First-principles data

trigonal ordered Cd0.5Zn0.5Se [P3m1, no. 156] | r2SCAN meta-GGA | cell length a: 4.156 angstrom | lattice parameter c: 13.77 angstrom
orthorhombic ZnSb [Pbca], Ga substituting for Zn, 6.25% Ga | r2SCAN meta-GGA | cell length a: 6.223 angstrom | unit-cell parameter b: 7.760 angstrom | lattice parameter c: 8.162 angstrom | average bond length at the dopant site (5 nearest neighbors): 2.798 angstrom | relative change in volume per atom: 0.738 %
L12 LaSn3 [Pm-3m] | DFT (PBEsol) | cell length a: 4.732 angstrom; vs experiment: a = 4.77 Å (L1_2)
orthorhombic yttrium antimonide (YSb) [Immm, no. 71] | DFT (PBE) | cell length a: 4.387 angstrom | unit-cell parameter b: 4.388 angstrom | lattice parameter c: 6.204 angstrom | mass density: 5.858 g/cc | ⟨dNN⟩: 3.102 angstrom | average nearest-neighbor distance around Sb (CN = 6): 3.102 angstrom; vs experiment: YSb (Fm-3m): density 5.97 g/cm³ (298 K)
Pb2TiSnO6 [Fm-3m] | DFT (PBE) | cell length a: 8.095 angstrom | mass density: 8.478 g/cc | ⟨dNN⟩: 2.162 angstrom | average nearest-neighbor distance around Pb (CN = 12): 2.862 angstrom
hexagonal ordered Hg0.5Zn0.5S [P63mc, no. 186], In dopant on a Hg site (In(Hg)), 1/8 substitution | r2SCAN meta-GGA | cell length a: 3.975 angstrom | lattice parameter c: 13.35 angstrom | average bond length at the dopant site (4 nearest neighbors): 2.498 angstrom | relative change in volume per atom: 1.026 %
hexagonal indium nitride, Ga dopant on an In site (Ga(In)), 1/18 substitution | DFT (PBE) | cell length a: 3.562 angstrom | lattice parameter c: 5.762 angstrom | average bond length at the dopant site (4 nearest neighbors): 2.013 angstrom | relative change in volume per atom: -1.647 %
rhombohedral antimony(III) telluride (Sb2Te3) [R-3m, no. 166] | PBE+D3(BJ) | cell length a: 4.279 angstrom | lattice parameter c: 29.70 angstrom | mass density: 6.625 g/cc | ⟨dNN⟩: 3.037 angstrom | average spacing between adjacent layers: 9.900 angstrom; vs experiment: a = 4.264, c = 30.458 Å (trigonal, quintuple-layer structure), density 6.4918 g/cm³ (powder, X-ray density, XRD Rietveld refinement)